We ran DD-RSH-CAM on zinc-blende indium phosphide (+1.2% shear strain between [110] and [001]) and found that its calculated smallest direct gap is 1.313 eV. Measurements on unstrained InP (F-43m) find a band gap of 1.42 eV (Varshni fit to 0 K).
When 2H-tungsten disulfide [#194] (at 4 GPa) is calculated with DFT (LDA), the calculated smallest direct gap is 1.813 eV. As measured, WS2 (P63/mmc) has a smallest direct gap of 1.97 eV (roughly, as the A exciton's energy, at an unstated temperature, by spectroscopic ellipsometry, on exfoliated multilayer flakes).
We ran r²SCAN50 on GeSi₃ [#160] and found that its calculated smallest direct gap is 4.092 eV.
When Ba₂BiTaO₆ [#148] is calculated with DSH, the calculated smallest direct gap is 4.359 eV. Experiment gives Ba2BiTaO6 (R-3) a band gap of 3.2 eV (film, 40 nm, optical absorption).
We ran DFT-PBEsol on Zr₂N₂O [#139] (-0.8% biaxial strain in the (001) plane) and found that its calculated smallest direct gap is 1.953 eV.
When Fr₂NbOF₅ [#107] is calculated with DD-r²SCANH, the calculated smallest direct gap is 9.249 eV.
When lead metasilicate [#221] (-3% biaxial strain in the (001) plane) is calculated with DFT (LDA), the calculated smallest direct gap is 2.635 eV.
When diamond (carbon) (+2.4% uniaxial strain along [111], other dimensions held) is calculated with PBEsol+D3(BJ), the calculated smallest direct gap is 5.016 eV. In the lab, unstrained C (Fd-3m) shows a smallest direct gap of 7.3 eV (ultraviolet reflectance with Kramers-Kronig analysis).